DFT results

crystal; symmetry; system; theory; remark; result; measured
cobalt(II,III) oxide; Fd-3m; -; PBEsol, Reuss's bound at 300 K, on the crystal relaxed again in that; -; compression modulus 228 GPa; bulk modulus 190 GPa
chalcopyrite-type zinc germanium phosphide; -; r²SCAN-relaxed geometry; r²SCAN with independent particles and r²SCAN's gap; at long wavelengths; "refractive index 3.29; birefringence Δn 0.0253"; refractive index 3.1 (chalcopyrite, mid-infrared), size of the birefringence 0.04 (at 10600 nm)
spinel cadmium ferrite; -; -; DFT-r2SCAN; -; average volume per atom 11.8 Å^3/atom; -
hcp magnesium; P6₃/mmc; -; DFT-r2SCAN; without LO-TO splitting; highest optical phonon frequency at Γ 264 1/cm; highest zone-centre phonon 7.23 THz, or 241 cm⁻¹ (hcp, 290 K, Γ3+ mode, from force-constant fit to measured phonon data)
Tl2Cu2SnS4; Ibam; -; AM05; -; average volume per atom 22.4 Å^3/atom; volume 22.58 Å³/atom (175 K, diffraction)
B₂₁W₅; P6₃/m; -; MS2; -; average volume per atom 8.4 Å^3/atom; -
orthorhombic iodine; Cmce; -; HSEsol; -; calculated E_g (direct) 1.99 eV; band gap 1.3 eV
CaC2-type potassium superoxide; -; -; PET-OMat (a learned potential that was trained on PBE), at its own relaxed structure and not DFT's; -; ΔE_f -0.86 eV/atom; formation enthalpy -284.5 kJ/mol (tetragonal, 298 K)
diiron arsenide; P4/nmm; -; PBE+D3; -; ΔE_f -0.12 eV/atom; -
double perovskite Ba₂O₆TaYb; -; -; HSE06+D3; -; average volume per atom 14.4 Å^3/atom; volume 14.77 Å³/atom (diffraction)
U3Si; I4/mcm; -; DFT-PBEsol; -; net magnetization 0.00 μ_B/atom; -
perovskite potassium magnesium fluoride; Pm-3m; -; rVV10; -; compression modulus 74 GPa; bulk modulus 75.1 GPa (adiabatic)
tetragonal scheelite bismuth vanadate; -; -; DFT-PBEsol; -; average volume per atom 12.6 Å^3/atom; BiVO4 (Pbcn): volume 13.51 Å³/atom (diffraction)
HgS₈Sb₄; C2/c; -; optB86b-vdW; -; average volume per atom 23.9 Å^3/atom; volume 24.23 Å³/atom (diffraction)
orthorhombic SiS2; Ibam; -; vdW-DF3-opt2; -; average volume per atom 23.8 Å^3/atom; volume 24.96 Å³/atom (diffraction)
cobalt gallate; Imma; -; r²SCAN, with HSE06's ε∞; -; total (electronic + ionic) dielectric constant 10.4; CoGa2O4 (spinel, Fd-3m): static permittivity 9.2 (single crystal, 0.2-9.2 GHz)
rubidium tetrachloroaurate; C2/c; -; AM05; -; calculated E_g (direct) 2.10 eV; -
A15 Cr3Ga; Pm-3n; -; r²SCAN-L; -; average volume per atom 12.0 Å^3/atom; volume 12.58 Å³/atom (diffraction)
zircon-type cerium vanadate; -; -; DFT-r2SCAN; -; ΔE_f -3.25 eV/atom; -
zinc-blende gallium phosphide; F-43m; -; PBE+D3; -; "aggregate shear modulus 52.9 GPa; Young's modulus of a randomly oriented polycrystal 131 GPa; ν_iso 0.239; single-crystal elastic constant C11 132 GPa; single-crystal elastic constant C12 59.3 GPa; single-crystal elastic constant C13 59.3 GPa"; shear modulus 55.3 GPa (isotropic average of measured elastic constants), Young's modulus 140 GPa, Poisson's ratio 0.307 (zincblende), C11 143.9 GPa (zinc blende), C12 62 GPa (zincblende, 300 K)
GdPd₃; Pm-3m; -; DFT-PBE; -; ΔE_f -0.84 eV/atom; formation enthalpy -319 kJ/mol (powder, direct synthesis calorimetry)
B₁₀Ba₂O₁₇; P-1; -; HSE06+D3; -; calculated bandgap 7.77 eV; -
alpha-vanadium pentoxide; Pmmn; -; DFT-PBEsol; -; average volume per atom 12.7 Å^3/atom; volume 12.80 Å³/atom (292 K, diffraction)
sodium iodide; Fm-3m; -; HSEsol; -; "single-crystal elastic constant C33 36.0 GPa; single-crystal elastic constant C44 7.4 GPa; single-crystal elastic constant C66 7.4 GPa"; C44 7.2 GPa (single crystal)